First-principles data

PBEsol gives LaAuInGa2 (Imm2) a cell volume per atom of 21.6 Å³ per atom.
SevenNet-l3i5 (machine-learned potential) predicts that rhombohedral ordered Mo<sub>0.5</sub>W<sub>0.5</sub>B<sub>2</sub> (R3m) (1 + 1 superlattice) has a cell volume per atom of 9.3 Å³ per atom.
PET-MAD-S 1.6 (machine-learned potential) predicts that trigonal CsAlBiH (P3m1) has a cell volume per atom of 30.2 Å³ per atom.
r2SCAN predicts that monoclinic BaSrCu<sub>2</sub>Ge<sub>4</sub> (C2/m) (2 + 2 superlattice) has a cell volume per atom of 21.7 Å³ per atom.
r2SCAN predicts that rhombohedral Sc<sub>4</sub>RuCuAgGa (R-3m) (2 + 2 superlattice) has a cell volume per atom of 18.0 Å³ per atom.
PBEsol gives tetragonal Ti<sub>6</sub>TlInN<sub>2</sub> (P4/mmm) (2 + 2 superlattice) a cell volume per atom of 14.3 Å³ per atom.
HSE06 gives orthorhombic MgAlGaSe<sub>4</sub> (P222) (1 + 1 superlattice) a cell volume per atom of 25.3 Å³ per atom.
PBEsol gives rhombohedral Mo<sub>2</sub>Ni<sub>3</sub>Pt<sub>3</sub> (R-3m) (1 + 1 superlattice) a cell volume per atom of 13.5 Å³ per atom.
PET-MAD-S 1.6 (machine-learned potential) predicts that D022 niobium trialuminide has a cell volume per atom of 15.8 Å³ per atom.
r2SCAN gives TaNbPd6 (Pmm2) (1 + 1 superlattice) a cell volume per atom of 15.3 Å³ per atom.
rev-vdW-DF2 predicts that rhombohedral NbMoSe<sub>4</sub> (R3m) (4 + 4 superlattice) has a cell volume per atom of 21.0 Å³ per atom.
In experiments on NbPtSi (Pnma), the volume is 15.00 Å³/atom (diffraction). r2SCAN gives NbPtSi (Pnma) a cell volume per atom of 15.2 Å³ per atom.